Calculated properties

| Crystal | Space group | System | Functional | Remark | Result | observed |
|---|---|---|---|---|---|---|
| LaZrN₂ | R-3m | - | r2SCAN | - | phonon-limited resistivity at 300 K 21.0 μΩ cm | - |
| Na₂SrSnBr₆ | R3 | - | MACE-MPA-0 (machine-learned potential) | without LO-TO splitting | highest zone-center phonon 148 cm⁻¹ | - |
| Pt₃SeS₃Te₂ | P3m1 | (0001) plane strained biaxially by +1.2% | r²SCAN+D3(BJ) | - | lattice constant a 3.803 Å; lattice constant c 14.72 Å; density 9.146 g/cm³; mean distance to the nearest neighbour 2.522 Å; shortest distance from Te to its first shell of neighbours 2.618 Å; longest distance from Te to its first shell of neighbours 2.618 Å | - |
| Ba2Zn3Al | Cm | - | PET-MAD-S 1.6 (machine-learned potential) | - | volume 27.1 Å³ per atom | - |
| Sb₃S₂ | R-3m | - | WC | - | volume 25.5 Å³ per atom | - |
| Mg₆In₂N | P4/mmm | - | TM | - | volume 18.7 Å³ per atom | - |
| Na₄Au₂PAs | Amm2 | - | PBEsol | without LO-TO splitting | highest zone-center phonon 328 cm⁻¹ | - |
| YVO4 | I41/amd | - | PET-OMAD-S (machine-learned potential) | without LO-TO splitting | highest zone-center phonon 889 cm⁻¹ | highest zone-centre phonon 891 cm⁻¹ (powder, FT-Raman) |
| Mn2FeGa | F-43m | -3% biaxial strain in the (001) plane | revTPSS | - | density of states within about 0.2 eV of the Fermi level 1.073 states/eV per atom; mean Fermi velocity 1.633 10⁵ m/s; spin polarisation near the Fermi level 10.41 %; largest spin moment on one atom 2.720 μB | - |
| Au₂ZnGeTe₂Se₂ | P1 | - | r2SCAN | - | computed smallest direct gap 1.446 eV | - |
| MnNi₇ | Fm-3m | (001) plane strained biaxially by -2.25% | PBEsol+DMFT | - | largest lasting moment of a d shell in the paramagnet 3.518 μB; largest instantaneous moment of a d shell 3.679 μB | - |
| Zn₃As₂O₈ | P-1 | - | HSE06 | - | computed band gap 4.22 eV | - |